DFT results

Calculations on SrCu2SiS3Se [#1] with HSE yield a volume of 21.6 Å³ per atom.
With PET-OMat-S+D3(BJ) (machine-learned potential), we obtain for ZrS2 [P63mc] a volume of 22.1 Å³ per atom.
With GAM, we obtain for CeAgGe [P63mc] (remark: doubtful: it relaxed to a cell whose proportions differ from the given one's by over 8%) a volume of 24.1 Å³ per atom. As measured, CeAgGe (P63mc) has a volume of 22.98 Å³/atom (diffraction).
With r²SCAN, we obtain for K4SeSO6 [#156] (-3% biaxial strain in the (0001) plane) a volume of 17.9 Å³ per atom.
With PBEsol+SOC, we obtain for HfPdGa [#187] a volume of 16.5 Å³ per atom. In the lab, HfPdGa (P-62c) shows a volume of 16.99 Å³/atom (293 K, diffraction).
With PET-OMat-S (machine-learned potential), we obtain for ScGaAl2N4 [#65] (at 12 GPa) a volume of 9.2 Å³ per atom.
With PET-MAD-S 1.6 (machine-learned potential), we obtain for Mg2Cd3SeTe4 [#160] (+0.8% biaxial strain in the (10-10) plane) a volume of 33.5 Å³ per atom.
Calculations on Rb2AgIrF6 [#225] with ωB97X yield a volume of 17.2 Å³ per atom.
With GGA-PBEsol, we obtain for Ba2AuO2Br [R-3m] a volume of 26.2 Å³ per atom.
With rVV10, we obtain for TiPt2S3Se3 [#156] a volume of 21.1 Å³ per atom.
Calculations on Mg2HgZn2O5 [#160] (at 12 GPa) with GGA-PBEsol yield a volume of 11.7 Å³ per atom.
With r²SCAN, we obtain for In4Sb3P [#8] a volume of 32.7 Å³ per atom.